{"formula": "tetragonal BeCdSi₂As₄", "sg": "I4̄", "case": "-0.75% uniaxial deformation along [001]", "xc": "PBEsol", "volume per atom [Å³ per atom]": 21.1}
{"formula": "half-Heusler ZrCoAs", "xc": "PBEsol", "static relative permittivity": 26.6}
{"formula": "hexagonal ScS", "sg": "P6₃/mmc", "xc": "r2SCAN-L", "volume per atom [Å³ per atom]": 17.9, "observed": "ScS (Fm-3m): volume 17.23 Å³/atom (diffraction)"}
{"formula": "ZnAl2SnSb4", "sg": "I-42m", "xc": "PBEsol", "min. optical phonon freq. at Γ (imag. as negative) [1/cm]": 51.59}
{"formula": "cubic NiIn₂", "sg": "Fm3̄m", "xc": "PBEsol+DMFT", "maximum PM-phase persistent d-shell moment [μB]": 0.039, "max. instantaneous d moment [μB]": 0.943, "quasiparticle mass renormalization": 1.147}
{"formula": "Sr2AlGeP", "sg": "P21/m", "xc": "PBEsol+D3(BJ)", "remark": "doubtful: it includes the strain energy of another functional's geometry", "formation energy per atom [eV atom⁻¹]": -0.77}
{"formula": "hexagonal Ti₄GaSn", "sg": "P6̄m2", "case": "-3% isotropic strain within the (112̄0) plane", "xc": "PET-OMAD-S (machine-learned potential)", "volume per atom [Å³ per atom]": 16.1}
{"formula": "orthorhombic Cs₃Au₂I", "sg": "Immm", "case": "-3% uniaxial deformation along [001]", "xc": "HSE06", "calculated direct band gap [eV]": 3.317, "total energy per atom referenced to zero strain [meV per atom]": 1.248, "longitudinal stress in uniaxial tension (+) or compression (−) [GPa]": -0.241}
{"formula": "tetragonal Sr₂Au₂NiO₂Se₂", "sg": "I4/mmm", "case": "cell parameters taken from Sr₂Ag₂NiO₂Se₂", "xc": "PBEsol", "net magnetic moment μ [Bohr magnetons per atom]": 0.06}
{"formula": "Sc2InGaN4", "sg": "Cmmm", "case": "+2.4% biaxial strain in the (100) plane", "xc": "TASK", "calculated E_gap [eV]": 1.00}
{"formula": "tetragonal Sc₂HfPd", "sg": "P4/mmm", "xc": "HSE06", "calculated E_gap [eV]": 0.00}
{"formula": "orthorhombic Mg₃HfTi₂Ir₃Al₃", "sg": "Imm2", "xc": "PBEsol", "G_Hill [GPa]": 73.53, "E_Hill [GPa]": 190.8, "maximum zone-centre vibrational frequency of the computational cell [1/cm]": 399.5, "alloy formation enthalpy from the F4̄3m parent compounds MgTiIrAl and MgHfIrAl [meV per atom]": 2.642, "Poisson's ratio (Hill)": 0.297, "longitudinal sound velocity vl (polycrystalline) [km/s]": 5.295}
{"formula": "tetragonal AlB₄N₅", "sg": "I4̄m2", "case": "under 2.5 GPa pressure", "xc": "PET-MAD-S 1.6 (machine-learned potential)", "volume per atom [Å³ per atom]": 6.6}
{"formula": "rhombohedral InGa₃P₂Sb₂", "sg": "R3m", "xc": "PBEsol", "min. optical phonon freq. at Γ (imag. as negative) [1/cm]": 27.46}
{"formula": "cubic FeGe", "sg": "Pm3̄m", "xc": "OFR2", "remark": "doubtful", "D(E) averaged from about 0.4 eV below to about 0.4 eV above EF [states/eV per atom]": 0.522}
{"formula": "trigonal CsScBiH", "sg": "P3m1", "xc": "PBEsol", "formation energy per atom [eV atom⁻¹]": -0.38}
{"formula": "Zr2CTe", "sg": "P63/mmc", "xc": "PET-MAD-S 1.6 (machine-learned potential)", "formation energy per atom [eV atom⁻¹]": -1.09}
{"formula": "hexagonal LiCaP", "sg": "P6₃/mmc", "xc": "PBEsol+D3", "elastic constant C13 [GPa]": 27.10, "elastic constant C33 [GPa]": 77.90, "elastic constant C44 [GPa]": 51.20, "Poisson's ratio (Hill)": 0.162, "longitudinal sound velocity vl (polycrystalline) [km/s]": 7.063, "polycrystalline transverse sound velocity [km/s]": 4.484}
{"formula": "CrB-type YCo", "sg": "Cmcm", "xc": "HSE06", "volume per atom [Å³ per atom]": 22.0}
{"formula": "monoclinic Mg₂Si₂PSb₃", "sg": "C2", "xc": "OFR2", "volume per atom [Å³ per atom]": 27.1}
{"formula": "trigonal ScGa₄AlAs₆", "sg": "P3m1", "case": "cell parameters taken from ScGa₄AlP₆", "xc": "DD-RSH-CAM", "calculated direct band gap [eV]": 2.302}
{"formula": "CaZn2Al2Se6", "sg": "P1", "xc": "PBEsol", "bulk modulus B0 [GPa]": 36}
{"formula": "rhombohedral KLu₂FeSe₆", "sg": "R3̄", "xc": "PBEsol", "net magnetic moment μ [Bohr magnetons per atom]": 0.23}
{"formula": "HfV3Ru4", "sg": "P4/mmm", "xc": "PBEsol", "min. optical phonon freq. at Γ (imag. as negative) [1/cm]": 119.8}